First-principles data

With Stillinger-Weber (force field), we obtain for Zn4S2TeSe [I-4] (1 + 1 superlattice) a θD from elastic constants of 315.6 K.
With DFT (LDA), we obtain for CuNi2Sn [Amm2, orthorhombic] (remark: doubtful: it includes the strain energy of another functional's geometry) a ΔEf of -0.16 eV per atom.
Calculations on NbTaCo3Ag [R3m] with DFT-PBEsol yield a mean atomic volume of 13.4 Å3/atom.
With DFT-r2SCAN, we obtain for Hf3Ti3Au2 [Pmma] (2 + 2 superlattice) a D_calc of 11.81 g/cm³, an average distance from each atom to its closest neighbor of 2.868 Å, a length of lattice vector a of 4.368 Å, a lattice parameter b of 7.995 Å, a c-axis lattice parameter of 8.637 Å and a Hf–neighbour distance averaged over the 12 closest atoms of 3.039 Å.
With mBEEF, we obtain for Hf3Se2Te4Ti3 [R32, rhombohedral] (1/1 SL) (remark: doubtful: it includes the strain energy of another functional's geometry) a ΔEf of -0.80 eV per atom.
With r2SCAN-L, we obtain for STeU [P4/nmm, tetragonal] a net magnetization of 0.67 μB/atom. Measurements on STeU (Pnma) find a saturation moment per atom of 0.5167 μB (magnetisation).
With PET-MAD-S 1.6 (machine-learned potential), we obtain for MgCdScN [P2/m] (1 + 1 superlattice) a bulk modulus B0 of 64 GPa.
Calculations on scheelite-type calcium molybdate [I41/a, tetragonal] with DFT-PBEsol (remark: doubtful) yield a harmonic mean of the directional hole effective masses of 2.107 m_0.
Calculations on Sr2Ag2Pd2ZnGe3 [P-4m2] (1 + 1 superlattice) with HSE03 yield a calculated energy gap of 0.00 eV.
Calculations on AlCo3 [Fm-3m, cubic] with MS-PBEl (remark: doubtful: it includes the strain energy of another functional's geometry) yield a ΔEf of -0.30 eV per atom.
With DFT-r2SCAN, we obtain for AlGaN2 [P3m1, trigonal] (3/3 SL) a bulk modulus B0 of 205 GPa.
Calculations on MgCdY6Al4 [P4/mmm] (1 + 1 superlattice) with DFT-r2SCAN (remark: doubtful: differences from other cells or methods may come from unequal k-meshes, smearings or other settings) yield a length of lattice vector a of 3.625 Å, a c-axis lattice parameter of 22.36 Å, a Mg–neighbour distance averaged over the 14 closest atoms of 3.439 Å and a Cd–neighbour distance averaged over the 14 closest atoms of 3.413 Å.